Calculated properties

| Compound | Space group | System | observed | Method | Calculated smallest direct gap [eV] |
|---|---|---|---|---|---|
| SrPtO3 | R-3, no. 148 | (10-11) surface, 9.2 Å thick film | - | HSE | 1.375 |
| K3F2Br | Immm, no. 71 | (100) surface, 10.7 Å thick film | - | LDA | 3.379 |
| NaHF2 | Pnnm, no. 58 | (001) surface, 5.2 Å thick film | - | r²SCAN | 7.370 |
| CsAcSSe | R3m, no. 160 | - | - | r²SCAN | 3.190 |
| ordered WS1.5Se0.5 | Pc, no. 7 | - | - | HSE06+D3 | 2.201 |
| TlCO2H | Pnna | (001) surface, 8.7 Å film | - | r2SCAN+SOC | 3.215 |
| Bi3SbSe6 | P21/m, no. 11 | (010) surface, 4.1 Å thick film | - | HSE12s | 2.134 |
| BeCd4SSe4 | R3m, no. 160 | (11-20) surface, 4.1 Å thick film | - | HSE | 3.080 |
| AgCdGaTe3 | Cm, no. 8 | (010) surface, 4.4 Å thick film | - | GGA-PBEsol | 1.700 |
| alpha-UO3 | P-3m1 | (10-10) surface, 9.8 Å film | bulk UO3 (P21): band gap = 2.17 eV (experimental value quoted from Idriss) | HSE | 3.085 |
| Sr2ScBiO6 | R-3, no. 148 | (11-20) surface, 5.8 Å thick film | - | HSE | 3.088 |
| In2GaAsSb2 | I-4m2 | (100) surface, 4.4 Å film | - | HSE | 1.434 |
| YAgSSe | R-3m | - | - | HSE | 2.503 |
| GeSiO4 | Cmmm | (010) surface, 15.3 Å film | - | r²SCAN | 3.132 |
| Mg3SSe2 | Immm, no. 71 | (001) surface, 11.4 Å thick film | - | r²SCAN | 1.868 |
| Mg3S2Se | Cc, no. 9 | (010) surface, 6.1 Å thick film | - | HSE | 3.773 |
| TlPbBr3 | Cmcm | - | - | GGA-PBEsol | 2.355 |
| Rb2ZrBr6 | Fm-3m, no. 225 | (111) surface, 6.1 Å thick film | - | HISS | 4.674 |
| Al2B2P3As | P3m1, no. 156 | (11-20) surface, 7.0 Å thick film | - | PBEsol+D3 | 1.202 |
| CdHg2Se2Te | Cmc21, no. 36 | (110) surface, 13.2 Å thick film | - | r2SCAN+D3(BJ)-ATM | 0.922 |
| MgAs2 | - | (001) film, about 8 Å thick | - | HSE | 1.738 |
| MgPb2S2Se | P3m1, no. 156 | (11-20) surface, 4.1 Å thick film | - | HSE | 3.268 |
| rutile HfO2 | - | (001) surface, 6.4 Å thick film | bulk HfO2 (phase not stated): smallest direct gap = 5.9 eV | GGA-PBEsol | 4.278 |
| In2Te | C2/m, no. 12 | (110) surface, 8.2 Å thick film | - | mBEEF | 0.463 |
| MgHgZn2S4 | R3m, no. 160 | (11-20) surface, 5.9 Å thick film | - | HSEsol | 3.101 |
| Sr3SSe2 | P-3m1 | (11-20) surface, 6.5 Å film | - | GGA-PBEsol | 1.211 |
| BaZnP | C2/m, no. 12 | (010) surface, 12.5 Å thick film | - | r2SCAN+SOC | 0.194 |
| C2N2H5Cl | Cmc21, no. 36 | - | - | rSCAN | 5.512 |
| TlHfS2F | P21/m | - | - | GGA-PBEsol | 1.137 |
| ordered RbCl0.8I0.2 | I4/mmm, no. 139 | (110) surface, 10.1 Å thick film | - | WC | 4.515 |
| WMoS3Te | Cm, no. 8 | 2D sheet, thickness 1 layer | - | HSE06@PBE | 1.894 |
| Ag2GeS2Se | Cmc21 | (100) surface, 5.9 Å film | - | r²SCAN | 1.950 |